Computed values

formula; space group; case; theory; volume [Å³/atom]; experiment
Bi2O10SbTa; P4mm; 4.5 GPa; PBEsol; 19.4; -
C2SiSn; P3m1; -1% uniaxial strain parallel to [0001]; PBEsol; 13.0; -
F6NaTlZn2; Pmm2; 5 GPa; PBE; 13.3; -
HfO7Sr3Ti; I4mm; under biaxial strain of -2% in the (110) plane; PET-OMAD-S (machine-learned potential); 13.3; -
O2PbSn; P4mm; under biaxial strain of +3.6% in the (001) plane; rev-vdW-DF2; 19.5; -
Bi4Ni3; C2/m; under biaxial strain of +1% in the (001) plane; PBE; 21.7; -
Rb2MgZnF6; P4/mmm; -0.75% biaxial strain in the (001) plane; PET-OMAD-S (machine-learned potential); 13.5; -
C3HfMoTa; C2; -; vdW-DF-cx; 11.2; -
C4NbTa2V; Pmm2; -; r2SCAN+rVV10; 10.7; -
HfSe8Si2Zr; I-4m2; -; PBEsol; 24.2; -
AgLiS6Ta2; Cmmm; 1.5 GPa; r2SCAN; 19.7; -
Ag2CeMg4Pt; R-3m; -0.5% uniaxial strain parallel to [11-20]; PBEsol; 20.4; -
Ga3La; Pm-3m; -; PET-OMat-S (machine-learned potential); 22.5; -
La (lanthanum); I4/mmm; -; PET-OMat-S (machine-learned potential); 37.4; La (Fm-3m): volume = 37.30 Å³/atom (diffraction)
As2CaCd2; P-3m1; -; PET-OMat-S (machine-learned potential); 24.8; volume = 23.99 Å³/atom (diffraction)
AlMo2W; P2/m; under biaxial strain of -0.8% in the (100) plane; EAM (force field); 16.2; -
KGeVO4; Pna21; -; PBE+U; 16.9; -
CdCu2O4Sn; P-3m1; -; PBEsol; 14.5; -
CoOPtSe; R3m; +0.75% uniaxial strain parallel to [1-100]; PW91; 14.4; -
BiGe2SbTe5; R3m; 3 GPa; optB88-vdW; 30.9; -
Ca2Mg2HfScGe4; Amm2; -0.8% biaxial strain in the (001) plane; PBEsol; 20.3; -
NbTi; Pmm2; -; BLYP; 18.4; -
Li3As; P6/mmm; -; PBE; 21.7; Li3As (P63/mmc): volume = 16.27 Å³/atom (diffraction)
AlInMgO4; R3m; +1% uniaxial strain parallel to [1-100]; PBEsol; 11.2; -
ZrTiSi2; Pmmm; at 8 GPa; r2SCAN; 15.3; -
Ta (tantalum); Im-3m; -; AM05; 17.6; volume = 18.06 Å³/atom (diffraction)
gamma-TiCu; P4/nmm; at 6 GPa; PBEsol; 13.3; TiCu (P4/nmm) at ambient pressure: volume = 14.22 Å³/atom (diffraction)
BInN2; P3m1; -; SevenNet-l3i5 (machine-learned potential); 10.8; -
Ga2InO6Sc; R3; -; PET-OMat-S (machine-learned potential); 11.3; -
GdPtGe; Pnma; -; PBE+U; 20.2; -
Mg3ZnO4; P-6m2; -; LDA; 10.8; -
KInP2S7; C2; -0.75% biaxial strain in the (001) plane; PBEsol; 24.5; unstrained KInP2S7 (C2): volume = 24.74 Å³/atom (diffraction)